First-principles data

Calculations on monoclinic BaBiO3 (C2/m) (at 3 GPa) with HSE yield a V/N of 16.0 A^3/atom. In experiments on BaBiO3 (C2/m) at ambient pressure, the volume is 16.51 Å³/atom (diffraction). Calculations on neptunium (Np) (P4/nmm) (ε_biax = +2.4% in the (001) plane) with SevenNet-l3i5 (machine-learned potential) yield a V/N of 18.6 A^3/atom. When unstrained Np (Pnma) is measured, the volume is 19.22 Å³/atom (diffraction). With r²SCAN, we obtain for Cs2CaSnO4 (P-1) (P2/m order) a V/N of 17.6 A^3/atom. With HSE, we obtain for LiZrRhSi (F-43m) a V/N of 14.4 A^3/atom.